With anisotropic Eliashberg theory in r²SCAN, we obtain for Sm₃Bi₄ [P4/nmm] a r2SCAN superconducting critical temperature from the anisotropic Eliashberg equations of 6.2 K.

With anisotropic Eliashberg theory in r²SCAN, we obtain for ErGa6 [P4/nbm] a r2SCAN superconducting critical temperature from the anisotropic Eliashberg equations of 1.6 K.

Calculations on Sc₆O₅N [P-3m1] with anisotropic Eliashberg theory in r²SCAN yield a r2SCAN superconducting critical temperature from the anisotropic Eliashberg equations of 14.8 K.

With anisotropic Eliashberg theory in r²SCAN, we obtain for Ti4NbCN4 [P63mc] a r2SCAN superconducting critical temperature from the anisotropic Eliashberg equations of 15.3 K.

With anisotropic Eliashberg theory in r²SCAN, we obtain for Nb₂MoGe₂ [P4/mbm] a r2SCAN superconducting critical temperature from the anisotropic Eliashberg equations of 5.2 K.

Calculations on Hf₂Zr₃Pt₃ [P6₃/mcm] with anisotropic Eliashberg theory in r²SCAN yield a r2SCAN superconducting critical temperature from the anisotropic Eliashberg equations of 4.0 K.

Calculations on PrZn₂ [Imma] with anisotropic Eliashberg theory in r²SCAN yield a r2SCAN superconducting critical temperature from the anisotropic Eliashberg equations of 4.7 K.

With anisotropic Eliashberg theory in r²SCAN, we obtain for ScTc₂ [Fd-3m] a r2SCAN superconducting critical temperature from the anisotropic Eliashberg equations of 13.6 K. In experiments on ScTc2 (P63/mmc), the superconducting temperature is 10.9 K.

Calculations on ZrHgCd₂ [P4/mmm] with anisotropic Eliashberg theory in r²SCAN yield a r2SCAN superconducting critical temperature from the anisotropic Eliashberg equations of 0.5 K.

Calculations on Dy₆ErS₈ [Fm-3m] with anisotropic Eliashberg theory in r²SCAN yield a r2SCAN superconducting critical temperature from the anisotropic Eliashberg equations of 0.4 K.

With anisotropic Eliashberg theory in r²SCAN, we obtain for Zr₆N₅ [I4/mmm] a r2SCAN superconducting critical temperature from the anisotropic Eliashberg equations of 23.1 K.

With anisotropic Eliashberg theory in r²SCAN, we obtain for Zr₃Mo₃SiC₅ [R3m] a r2SCAN superconducting critical temperature from the anisotropic Eliashberg equations of 15.3 K.

With anisotropic Eliashberg theory in r²SCAN, we obtain for LuGa3 [Pm-3m] a r2SCAN superconducting critical temperature from the anisotropic Eliashberg equations of 2.3 K. Experimentally, LuGa3 (Pm-3m) has a superconducting temperature of 2.3 K.

Calculations on Zr₃Mo₃GeC₅ [R3m] with anisotropic Eliashberg theory in r²SCAN yield a r2SCAN superconducting critical temperature from the anisotropic Eliashberg equations of 23.9 K.

Calculations on ZrNb₂C₃ [C2/m] with anisotropic Eliashberg theory in r²SCAN yield a r2SCAN superconducting critical temperature from the anisotropic Eliashberg equations of 8.7 K.

Calculations on Ti₈CN₇ [Fm-3m] with anisotropic Eliashberg theory in r²SCAN yield a r2SCAN superconducting critical temperature from the anisotropic Eliashberg equations of 7.2 K.

Calculations on ZrNbN [P4/nmm] with anisotropic Eliashberg theory in r²SCAN yield a r2SCAN superconducting critical temperature from the anisotropic Eliashberg equations of 4.4 K.

With anisotropic Eliashberg theory in r²SCAN, we obtain for Ti₂VAl₅B₁₆ [P6/mmm] a r2SCAN superconducting critical temperature from the anisotropic Eliashberg equations of 0.3 K.

With anisotropic Eliashberg theory in r²SCAN, we obtain for Ti3Nb2CN4 [P-3m1] a r2SCAN superconducting critical temperature from the anisotropic Eliashberg equations of 2.9 K.

With anisotropic Eliashberg theory in r²SCAN, we obtain for NdZn2Ga2 [I4/mmm] a r2SCAN superconducting critical temperature from the anisotropic Eliashberg equations of 0.0 K.

With anisotropic Eliashberg theory in r²SCAN, we obtain for Nb₃C₂H [Immm] a r2SCAN superconducting critical temperature from the anisotropic Eliashberg equations of 0.2 K.

With anisotropic Eliashberg theory in r²SCAN, we obtain for HoRh₄B₄ [P4₂/nmc] a r2SCAN superconducting critical temperature from the anisotropic Eliashberg equations of 13.5 K. Experimentally, HoRh4B4 (B4LuRh4 type, Ccce) has a superconducting temperature of 1.4 K.

Calculations on Mo2Tc5Ge2 [I4/mmm] with anisotropic Eliashberg theory in r²SCAN yield a r2SCAN superconducting critical temperature from the anisotropic Eliashberg equations of 12.3 K.

Calculations on Ni₂Be₆Si [I4₁/amd] with anisotropic Eliashberg theory in r²SCAN yield a r2SCAN superconducting critical temperature from the anisotropic Eliashberg equations of 0.0 K.